Formula & Space group & System & Theory & Remark & Cell volume per atom [Å3/atom] & measured \\
\hline
Pb2GeSiO8 & Pmmm, No. 47 & - & PBE & - & 11.7 & - \\
LaYO3 & P3m1, No. 156 & +2.4% uniaxial deformation along [1-100] & PBE & - & 15.3 & - \\
K2TaNbO6 & P4/mmm, No. 123 & 8 GPa & rev-vdW-DF2 & - & 12.4 & - \\
CuSbBr4 & P2/m, No. 10 & 1 GPa & SevenNet-l3i5 (machine-learned potential) & - & 29.4 & - \\
PdNi3Si4 & Pm & - & GFN1-xTB (tight binding) & doubtful: it relaxed to a cell whose proportions differ from the given one's by over 8% & 14.4 & - \\
SnGe & R-3m, No. 166 & ε_biax = +1.5% in the (0001) plane & MACE-MPA-0 (machine-learned potential) & - & 29.5 & - \\
NiSi & P63/mmc & started as NiAs type & vdW-DF2 & - & 14.0 & NiSi (Pnma): volume 12.10 Å³/atom (diffraction) \\
InGaSSe & R3m, No. 160 & - & rev-vdW-DF2 & - & 25.6 & - \\
ZrTa4C5 & C2/m, No. 12 & ε_biax = -2.4% in the (001) plane & PET-OMat-S (machine-learned potential) & - & 11.2 & - \\
K5Cl3Br2 & R-3m, No. 166 & - & PBEsol & - & 32.3 & - \\
Cr3Ir & Pm-3n, No. 223 & +0.8% uniaxial deformation along [110] & PET-OMAD-S (machine-learned potential) & - & 12.1 & unstrained Cr3Ir (Pm-3n): volume 12.71 Å³/atom (diffraction) \\
Ca2SO & P4/mmm, No. 123 & - & SevenNet-0 (machine-learned potential) & - & 19.2 & - \\
SrPbSn2Se6 & P4/mmm, No. 123 & - & LDA & - & 28.6 & - \\
orthorhombic Ba2LaCu3O7 & - & - & PET-OMat-S (machine-learned potential) & - & 14.2 & - \\
VAsO5 & P-1, No. 2 & ε_biax = +1% in the (001) plane & MACE-MPA-0+D3(BJ) (machine-learned potential) & - & 16.1 & unstrained VAsO5 (P21/c): volume 11.92 Å³/atom (298 K, diffraction) \\
NbW2MoS8 & P-6m2, No. 187 & - & GFN1-xTB (tight binding) & - & 17.0 & - \\
B2SbAs & P-4m2, No. 115 & - & PBEsol & - & 15.7 & - \\
BaHgPbSe3 & P-6, No. 174 & 8 GPa & PET-OMat-S (machine-learned potential) & - & 28.7 & - \\
Pt3NiSi4 & Pmc21 & -1.5% biaxial strain in the (001) plane & PBE & - & 14.4 & - \\
Mg2SiO4 & I4/mmm, No. 139 & 10 GPa & PET-OMAD-S (machine-learned potential) & - & 8.7 & Mg2SiO4 (Pnma) at ambient pressure: volume 10.37 Å³/atom (diffraction) \\
alpha-Sn & Fd-3m, No. 227 & - & PBEsol & - & 35.0 & volume 34.19 Å³/atom (diffraction) \\
Ga2AlP3 & I-4m2, No. 119 & - & PBE & - & 21.2 & - \\
K3BaSe2Cl & P4/mmm, No. 123 & - & PET-OMat-S (machine-learned potential) & - & 40.3 & - \\
Ni3Sb & P6_3/mmc, No. 194 & - & PBEsol & - & 12.4 & Ni3Sb (Pmmn): volume 13.02 Å³/atom (diffraction) \\
W3Ag & P2/m, No. 10 & 7.5 GPa & MACE-MPA-0 (machine-learned potential) & - & 15.6 & - \\
γ-Zn3P2O8 & - & +1% uniaxial deformation along [010] & PBEsol & - & 12.4 & unstrained Zn3P2O8 (C2/c): volume 12.80 Å³/atom (diffraction) \\
FeCoNi2 & Pmm2, No. 25 & ε_biax = -2% in the (001) plane & PET-OMat-S (machine-learned potential) & - & 10.8 & - \\
Ti9Nb & P-6m2, No. 187 & - & r²SCAN & - & 17.4 & - \\
FeCoPt2B4 & Pm, No. 6 & ε_biax = +1.6% in the (100) plane & MACE-MPA-0 (machine-learned potential) & doubtful: it relaxed to a cell whose proportions differ from the given one's by over 8% & 10.0 & - \\
NaSrIn3P4 & P-43m, No. 215 & - & PBE & - & 28.4 & - \\
GdFePt & Imma & - & PET-OMat-S (machine-learned potential) & - & 17.8 & - \\
VWC & Pmn2_1, No. 31 & -0.8% uniaxial deformation along [100] & MACE-MPA-0 (machine-learned potential) & - & 11.7 & - \\